Computed values

With PET-OMat-S (machine-learned potential), we obtain for Hg substituting for Ga (site 3 of 3) in InGa3P4 (R3m) (under +3% of biaxial strain in the (0001) plane ({111} on the underlying cubic axes), 1 in 12) a ΔE_sub of 1.6 eV.

Calculations on CoNiSi4 (Pmmn) with LDA (remark: doubtful: it includes the strain energy of another functional's geometry) yield a ΔE_f of -0.5 eV atom⁻¹.

With PBE, we obtain for substitutional Ge on the Ga site (Ge_Ga) in rhombohedral GaIn3O6 (R3, no. 146) (1 in 4) (remark: doubtful: it includes the strain energy of another functional's geometry) a ΔE_sub of 1.1 eV.

With PBEsol, we obtain for rhombohedral BAlAsSb(11-20) (R3m, no. 160) (7.8 Å film) a computed bandgap of 0.6 eV.

With PET-MAD-S 1.6+D3(BJ) (machine-learned potential), we obtain for a 2D sheet of orthorhombic TaIrTe4 (Pmn21, no. 31) (2 layers) a cleavage energy E_cl of 0.4 J/m2.

With PBEsol, we obtain for monoclinic Ru5Pt3 (C2, no. 5) a lattice constant a of 9.150 Å, a cell parameter along the b axis of 4.707 Å, a unit-cell edge length c of 5.446 Å and a conventional unit-cell parameter β of 107.9 °.

With PBE+D3(BJ), we obtain for Bi substituting for Te in Sn2S2SeTe (P3m1) (under -0.75% of biaxial strain in the (0001) plane (on the ordered crystal's own axes), 1 in 4) a ΔE_sub of -0.1 eV.

Calculations on the neutral Se self-interstitial (Se_i) in rhombohedral MgZnSe2 (R-3m, no. 166) (28-atom cell) with r2SCAN yield a maximum host-atom displacement of 1.079 Å.

Calculations on the (110) surface of chalcopyrite AgGaSe2 (I-42d) (6.4 Å film) with PBE yield a computed bandgap of 1.6 eV. In experiments on bulk AgGaSe2 (chalcopyrite, I-42d), the band gap is 1.8 eV (298 K, direct).

With PBEsol, we obtain for GeSnO4 (C2) a crystallographic density D_x of 3.806 g/cm^3, an average nearest-neighbor distance ⟨d_NN⟩ of 1.835 Å, a lattice constant a of 9.129 Å, a cell parameter along the b axis of 5.309 Å, a unit-cell edge length c of 9.195 Å and a conventional unit-cell parameter β of 91.39 °.

Calculations on orthorhombic Ta2NbSi6 (C222, no. 21) with PET-OMat-S (machine-learned potential) yield a ΔE_f of -0.5 eV atom⁻¹.

With HSE06, we obtain for tetragonal BaZrO3 (I4/mcm, no. 140) a computed widest DOS gap near the Fermi level E_F of 4.605 eV and a computed occupied-unoccupied gap of 4.605 eV. In experiments on BaZrO3 (Pm-3m), the band gap is 4.93 eV (powder, diffuse reflectance).